Simulation summary

## WHfO5 [Pm]
PET-MAD-S 1.6 (machine-learned potential) results
average volume per atom: 12.9 Å³ per atom

## Au [Fm-3m]
r2SCAN+rVV10 results
average volume per atom: 17.2 Å³ per atom
experiment: volume = 16.88 Å³/atom (293 K, diffraction)

## K3Ag6Nb2PS12 [I222]
DFT-PBE results
average volume per atom: 25.0 Å³ per atom

## MnNb [Cmmm]
DFT-PBEsol results
average volume per atom: 14.0 Å³ per atom

## ordered Mo0.5W0.5Si2 [Cmmm]
DFT-PBEsol results
average volume per atom: 13.3 Å³ per atom

## Zr2CuSb3 [P-4m2]
DFT (LDA) results
average volume per atom: 21.2 Å³ per atom
experiment: volume = 22.51 Å³/atom (diffraction)

## Zn4Cd2S3Te2Se [Cm]
Stillinger-Weber (force field) results
average volume per atom: 24.7 Å³ per atom

## MgSc3In3HfO12 [C2]
MACE-MPA-0+D3(BJ) (machine-learned potential) results
average volume per atom: 14.5 Å³ per atom

## rutile MoO2 [P42/mnm]
DFT-r2SCAN results
average volume per atom: 10.9 Å³ per atom
experiment: volume = 11.02 Å³/atom (diffraction)

## Fe2MoB4 [Immm]
CHGNet 0.3.0 (machine-learned potential) results
average volume per atom: 8.3 Å³ per atom
experiment: volume = 8.47 Å³/atom (diffraction)

## Al8NiCuMo2 [P4/mmm]
DFT (LDA) results
average volume per atom: 16.6 Å³ per atom

## Ga3AlIn4S3Se5 [Pm]
PET-OMAD-S+D3(BJ) (machine-learned potential) results
average volume per atom: 24.2 Å³ per atom

## pyrite-type SiP2 [Pa-3]
DFT-PBEsol results
average volume per atom: 15.4 Å³ per atom
experiment: volume = 15.36 Å³/atom (diffraction)

## ZrLu2Ba [P-6m2]
DFT-PBEsol results
average volume per atom: 30.2 Å³ per atom

## Ag2Li [P-3m1]
optB88-vdW results
average volume per atom: 16.7 Å³ per atom

## Ta6CN2 [P-31m]
DFT-PBE results
average volume per atom: 13.6 Å³ per atom